Calculated properties

## ordered Ta₀.₅Nb₀.₅Sb (Imm2), Se replacing Sb (next to 4 Nb and 2 Ta), 25% Se
PBEsol results
lattice constant a: 3.631 Å
lattice constant b: 3.646 Å
lattice constant c: 12.02 Å
mean distance from the doped site to its 6 nearest neighbours: 2.686 Å
change in volume per atom: -3.810 %

## Al2 As3 Ga1 (P3m1)
r2SCAN results
lattice constant a: 4.013 Å
lattice constant c: 9.824 Å

## As1 Cu3 Se4 (I-42m), Ge replacing As, 1 in 4
PBE results
lattice constant a: 5.623 Å
lattice constant c: 11.20 Å
mean distance from the doped site to its 4 nearest neighbours: 2.453 Å
change in volume per atom: -0.526 %

## Cs1 O4 Se1 (I4₁/amd)
PBEsol results
lattice constant a: 5.714 Å
lattice constant c: 14.60 Å
density: 3.846 g/cm³
mean distance to the nearest neighbour: 1.897 Å
mean distance from Se to its 4 nearest neighbours: 1.658 Å

## Cd3 Se2 Te1 (P6₃mc)
r2SCAN results
lattice constant a: 4.441 Å
lattice constant c: 21.76 Å

## NaLiAsPN4 (I-4), C substituting for N, 1 in 16
PBEsol results
lattice constant a: 4.947 Å
lattice constant c: 7.211 Å
mean distance from the doped site to its 2 nearest neighbours: 1.812 Å
change in volume per atom: 1.273 %

## zinc-blende BP (F-43m), S substituting for P, 1 in 27
PBEsol results
lattice constant a: 4.519 Å
mean distance from the doped site to its 4 nearest neighbours: 1.976 Å
change in volume per atom: -0.149 %

## half-Heusler TiCoAs
PBEsol results
lattice constant a: 5.542 Å

## ZnSnO3 (P2/c)
PBE results
lattice constant a: 7.973 Å
lattice constant b: 5.298 Å
lattice constant c: 5.537 Å
β of the conventional cell: 91.02 °

## ordered W₀.₂₅Mo₀.₇₅S₂ (P-6m2), Re replacing Mo (site 2 of 2), 1 in 12
PBE+D3(BJ) results
lattice constant a: 3.147 Å
lattice constant c: 24.12 Å
mean distance from the doped site to its 6 nearest neighbours: 2.392 Å
change in volume per atom: -0.415 %

## Ag1 Co1, slab cut parallel to the (11-20) plane, about 8 Å thick ({110} on the underlying cubic axes)
PBE results
lattice constant a: 4.704 Å
lattice constant b: 4.830 Å
mean distance to the nearest neighbour: 2.507 Å
height between the outermost atoms: 7.124 Å

## hcp Zn (P63/mmc)
r2SCAN results
remark: doubtful: the k-mesh, or the interpolation on it, may be too coarse
lattice constant a: 2.622 Å
lattice constant c: 4.823 Å
density: 7.559 g/cm³
mean distance to the nearest neighbour: 2.622 Å
lab value: a = 2.66, c = 4.93 Å, density = 7.14 g/cm³ (distorted hcp, 298 K)

## As1 In2 N1 (P3m1)
PBEsol results
lattice constant a: 3.864 Å
lattice constant c: 6.568 Å

## Ag1 Al1 O12 Sb4 (P2/m), Sn replacing Sb (site 2 of 2), 12.5% Sn
PBEsol results
lattice constant a: 4.456 Å
lattice constant b: 9.127 Å
lattice constant c: 5.201 Å
mean distance from the doped site to its 6 nearest neighbours: 2.072 Å
change in volume per atom: -1.085 %

## Cu3Au-type PtNi₃
PBE results
lattice constant a: 3.655 Å
density: 12.62 g/cm³
mean distance to the nearest neighbour: 2.584 Å
shortest distance between two atoms: 2.584 Å
lab value: a = 3.646 Å (295 K)

## Ag1 Pb1 (Pm-3m)
PBE results
lattice constant a: 3.661 Å